crystal; symmetry; case; theory; remark; result; observed
Br6Cs2HgPd; I4/mmm; -1% uniaxial strain along [100]; DFT-HSE06; -; "calculated min. direct gap 2.628 eV; strain energy per atom 0.155 meV per atom; uniaxial stress σ (positive in tension) -0.123 GPa"; -
CaS3Sn2; P-3m1; at 3 GPa; r²SCANh+SOC; -; "calculated min. direct gap 0.851 eV; median energy of optical excitations 3.976 eV"; -
Al4As3Na4P; P1; -; DFT-HSE06; -; calculated min. direct gap 1.237 eV; -
α-CF4; C2/c; -; HLE17; -; calculated min. direct gap 11.51 eV; -
ordered TiCl1.5Br1.5; Amm2; +3% biaxial strain in the (010) plane; HSE06+D3(BJ); -; calculated min. direct gap 1.652 eV; -
SSe7TiZr3; P3m1; +3.6% biaxial strain in the (0001) plane, other dimensions held; HSEsol; -; calculated min. direct gap 0.918 eV; -
Br3KYb; Pm-3m; -0.75% biaxial strain in the (111) plane; ωB97X; 4f levels left out; "calculated min. direct gap 9.630 eV; strain energy per atom 0.424 meV per atom; average in-plane stress (tensile positive) -0.244 GPa"; -
cubic Ge2In2O7; -; -; DFT-r2SCAN; -; calculated min. direct gap 2.088 eV; Ge2In2O7 (C2/m): band gap = 4.43 eV
LiNO3; R-3c; -; SCAN; -; calculated min. direct gap 3.850 eV; -
Mg2Se4Sn; Fd-3m; -; mTASK; -; calculated min. direct gap 0.571 eV; -
AsBaRb; P-62m; on the lattice of KBaAs; DFT (LDA); -; calculated min. direct gap 0.205 eV; -
C3H5AuFN; P21/m; -; HISS; -; "calculated min. direct gap 5.271 eV; direction-averaged hole mass m_h (harmonic mean) 1.871 m0"; -
Pt2S2Se4Ti; Cm; -; HSE06+D3; -; calculated min. direct gap 1.186 eV; -
chalcopyrite N2SnZn; I-42d; -; DFT-HSE06; -; calculated min. direct gap 1.175 eV; -
anatase O2Ti; -; +1.12% shear strain between [001] and [100]; DFT-HSE06; -; "calculated min. direct gap 4.022 eV; direction-averaged hole mass m_h (harmonic mean) 1.414 m0; strain energy per atom 0.233 meV per atom; σ_shear 0.583 GPa"; unstrained O2Ti (anatase, I41/amd): smallest direct gap = 3.5 eV, hole mass = 0.8 m_e (298 K)
MnO4Zr; P21/c; -; DFT-HSE06; -; "calculated min. direct gap 2.358 eV; maximum local spin moment 2.944 μB"; -
AgAl2CuTe4; P1; +3% biaxial strain in the (001) plane; SCAN0; -; calculated min. direct gap 1.524 eV; -
Ag2SeSiTe2; Cmc21; -1.6% biaxial strain in the (100) plane; PBE0; -; calculated min. direct gap 2.208 eV; -
AsGa3InSb3; Pmm2; on the lattice of InAl3AsSb3; DFT-HSE06; -; calculated min. direct gap 0.434 eV; -
rocksalt NY; -; +2% uniaxial strain along [001]; PBE0; -; calculated min. direct gap 2.213 eV; unstrained NY (Fm-3m): smallest direct gap = 1.45 eV (powder, optical absorption edge)
AlAsSSe3; P1; -0.8% uniaxial strain along [010]; OFR2; -; calculated min. direct gap 1.141 eV; -
LiHS; Pmc21; -; GW (G₀W₀@r²SCAN); -; calculated min. direct gap 6.129 eV; -
C2H8ZnN2O4Te2; P21/c; at 8 GPa; DFT-HSE06; -; calculated min. direct gap 2.887 eV; -
C6H10N4O; P-1; at 1 GPa; r²SCAN+rVV10; -; calculated min. direct gap 4.258 eV; -
Na4O5Se; I4; -; DFT-HSE06; -; calculated min. direct gap 3.610 eV; -
CaIn2Te4; I422; -; DFT-PBEsol; -; calculated min. direct gap 0.838 eV; -
Cd3Mg2S3Se2; Imm2; +1% uniaxial strain along [001]; PBEsol0; -; calculated min. direct gap 2.877 eV; -
Pb6Cd4Se4TeS5; Pm; -; DFT-r2SCAN; -; calculated min. direct gap 0.709 eV; -
C10HgMn2O10; P-1; -; CAM-B3LYP; -; calculated min. direct gap 6.785 eV; -
CdPbSSe; R3m; -; MS2; -; calculated min. direct gap 1.091 eV; -
Al2Cu4In2S6SeTe; P1; -; r²SCAN0; -; calculated min. direct gap 2.786 eV; -
AlAsIn2P2; Cm; -; WC; -; calculated min. direct gap 0.812 eV; -